Simulation summary

compound & space group & case & functional & cell volume per atom [Å³/atom] & expt. \\
\hline
Ba3SrCa2S6 & Cm & - & r2SCAN+D4+SOC & 28.4 & - \\
ScTiP2 & R-3m & at 20 GPa & BEEF-vdW & 14.8 & - \\
Ag$_2$Au$_4$CdZn & I4/mmm & - & DFT (r2SCAN) & 17.3 & - \\
BaAuIn3 & I4mm & - & DFT (LDA) & 26.1 & - \\
GeO$_4$Rh & Cmmm & -1% uniaxial strain along [010] & vdW-DF3-opt1 & 9.9 & - \\
CeMgSn & I4/mmm & - & DFT (r2SCAN) & 27.4 & - \\
N$_4$TaTiV$_2$ & Pmm2 & - & DFT (r2SCAN) & 9.4 & - \\
GaPdRuZn & Pmmm & - & DFT (PBEsol) & 13.5 & - \\
CdPb$_2$S$_2$Se & P$\bar{3}$m1 & at 2 GPa & DFT (PBEsol) & 23.7 & - \\
AlBaRhZr & F$\bar{4}$3m & - & hybrid DFT (HSE06) & 20.7 & - \\
AgZnZr$_6$ & Pm$\bar{3}$ & - & DFT (r2SCAN) & 21.0 & - \\
rhombohedral KNbO3 & R3m & - & r2SCAN+D3(BJ) & 12.9 & KNbO3 (P4mm): volume = 12.98 Å³/atom (diffraction) \\
F$_6$PbPd & R$\bar{3}$ & - & DFT (LDA) & 14.2 & - \\
AgLiZr$_4$ & P4/mmm & - & PET-OMat-S (machine-learned potential) & 21.4 & - \\
AgBaNaS$_4$Sn & I$\bar{4}$ & - & PET-OMAD-S (machine-learned potential) & 25.1 & - \\
BaSnZr2O6 & Imm2 & - & DFT (r2SCAN) & 14.8 & - \\
Al$_2$BGaN$_4$ & I$\bar{4}$ & - & PET-MAD-S 1.6 (machine-learned potential) & 9.3 & - \\
HfNb3Si2C6 & P3m1 & - & hybrid DFT (HSE06) & 13.1 & - \\
Cr$_3$Pd$_2$ & Fmmm & - & hybrid DFT (HSE06) & 12.7 & - \\
Hf$_2$SSe$_5$Ti & Cm & - & rVV10 & 24.3 & - \\
AlCuInLiS$_4$ & I$\bar{4}$ & - & DFT (r2SCAN) & 20.3 & - \\
AuCu$_2$Sn & Amm2 & - & DFT (PBEsol) & 15.6 & - \\
BeSe & P4/nmm & +1% uniaxial strain along [100] & r2SCAN+D3(BJ) & 18.5 & - \\
AgAsSr & P$\bar{6}$m2 & - & DFT (PBEsol) & 24.5 & AgAsSr (P63/mmc): volume = 24.55 Å³/atom (diffraction) \\